LDA gives RuPd5 (P-62m) (+3% uniaxial strain along [11-20]) a mean atomic volume of 14.2 Å3/atom.
r²SCAN+D3(BJ) predicts that 1T-VSe2 (P-3m1, No. 164) (ε_[0001] = +2%, uniaxial) has a mean atomic volume of 20.6 Å3/atom.
HISS+SOC predicts that InGa2AlAs4 (R3m, No. 160) has a mean atomic volume of 23.8 Å3/atom.
LDA predicts that CuGa3P2Se2 (P-4m2, No. 115) has a mean atomic volume of 20.5 Å3/atom.
BEEF-vdW gives coloradoite (HgTe) a mean atomic volume of 38.3 Å3/atom. As measured, it has a volume of 33.50 Å³/atom (diffraction).
GGA-PBEsol gives t-HfO2 (ε_[001] = +1.5%, uniaxial) a mean atomic volume of 10.9 Å3/atom. As measured, unstrained HfO2 (P21/c) has a volume of 11.53 Å³/atom (diffraction).
LDA gives Hg3ZnTe4 (I-42m) a mean atomic volume of 32.1 Å3/atom.
HISS predicts that SbGa3N3As (Cm, No. 8) has a mean atomic volume of 14.8 Å3/atom.
MS-B86bl gives L12 TiCo3 (Pm-3m) (+1.2% biaxial strain in the (110) plane) (remark: doubtful) a mean atomic volume of 11.7 Å3/atom. Experimentally, unstrained TiCo3 (Pm-3m) has a volume of 11.38 Å³/atom (diffraction).
r²SCAN+D3(BJ) predicts that Ca2AgAuCu2Si4 (C222) has a mean atomic volume of 17.2 Å3/atom.
MACE-MPA-0 (machine-learned potential) gives Ti3Ir2NiAl3 (P-62m, No. 189) (+4.5% (0001) biaxial strain) a mean atomic volume of 15.6 Å3/atom.
HSE predicts that CsS (Immm) has a mean atomic volume of 43.4 Å3/atom. Experimentally, it has a volume of 43.97 Å³/atom (diffraction).
r²SCAN gives SrIr2As2 (I4/mmm, No. 139) a mean atomic volume of 20.2 Å3/atom.
LAK gives Y6Al2N (Fm-3m, No. 225) a mean atomic volume of 25.4 Å3/atom.
PET-OMat-S (machine-learned potential) gives Au2Al (Cmc21) a mean atomic volume of 17.5 Å3/atom.
r²SCAN-L predicts that Co2Ge2Si (P-3m1, No. 164) has a mean atomic volume of 13.1 Å3/atom.